| Formula | Space group | Case | Theory | Remark | Result | experiment |
|---|---|---|---|---|---|---|
| alpha-germanium selenide | - | - | rev-vdW-DF2 | - | calculated smallest direct gap 0.889 eV | smallest direct gap = 1.15 eV (single crystal, room-temperature absorption) |
| monoclinic MoWTi2O8 | Cm, no. 8 | - | LDA | - | volume 11.8 Å³ per atom | - |
| indium monoselenide | - | two-dimensional crystal, +2.4% uniaxial strain in its plane, at right angles to a shortest lattice vector, other dimensions held | PBE0@PBE | - | electron affinity 4.16 eV | - |
| tetragonal WMoO6 | P4/nmm, no. 129 | +1.5% biaxial strain in the (001) plane | PET-OMat-S (machine-learned potential) | - | volume 14.6 Å³ per atom | - |
| Hf2SiGeO8 | P2/m | - | PBEsol | - | electron effective mass 0.44 electron masses | - |
| orthorhombic VNbS4 | Cmmm, no. 65 | - | PBE | doubtful: it includes the strain energy of another functional's geometry | formation energy -0.77 eV per atom | - |
| HfTi6N7 | I4/mmm | - | PET-OMat-S (machine-learned potential) | - | formation energy -1.77 eV per atom | - |
| ε-FeSi | P213 | +2% biaxial strain in the (111) plane, other dimensions held | PBEsol | - | energy relative to the unstrained cell 14.47 meV/atom; mean in-plane stress, positive in tension 10.45 GPa | - |
| Al2AsBi | P3m1 | - | PBE | - | density 4.996 g/cm³; mean distance to the nearest neighbour 2.568 Å; lattice constant a 4.282 Å; lattice constant c 7.074 Å; mean distance from the Bi site to its 4 nearest neighbours 2.716 Å | - |
| orthorhombic Na4Au3 | Cmmm, no. 65 | +0.5% biaxial strain in the (001) plane | MACE-MPA-0 (machine-learned potential) | - | volume 22.3 Å³ per atom | - |
| cubic Ba2ZnTeO6 | Fm-3m, no. 225 | - | PET-OMAD-S (machine-learned potential) | - | volume 13.7 Å³ per atom | - |
| cubic CeZrNi4 | F-43m, no. 216 | +2% uniaxial strain along [111] | LDA | - | density of states within about 0.2 eV of the Fermi level 1.496 states/eV per atom; energy relative to the unstrained cell 3.032 meV/atom; uniaxial stress, positive in tension 3.600 GPa | - |
| Sr-åkermanite (strontium magnesium disilicate) | P-42_1m, no. 113 | - | SevenNet-0 (machine-learned potential) | - | volume 14.3 Å³ per atom | volume = 13.81 Å³/atom (293 K, diffraction) |
| body-centered cubic molybdenum | - | - | WC | - | density of states within about 0.2 eV of the Fermi level 0.623 states/eV per atom; mean Fermi velocity 7.966 10⁵ m/s | - |
| Sr2TiPbO6 | I4/m | - | PBEsol | doubtful | hole mass (harmonic mean over directions) 2.513 m_e | - |
| hexagonal InGaSe2 | P-6m2, no. 187 | - | LDA | - | calculated smallest direct gap 0.266 eV | - |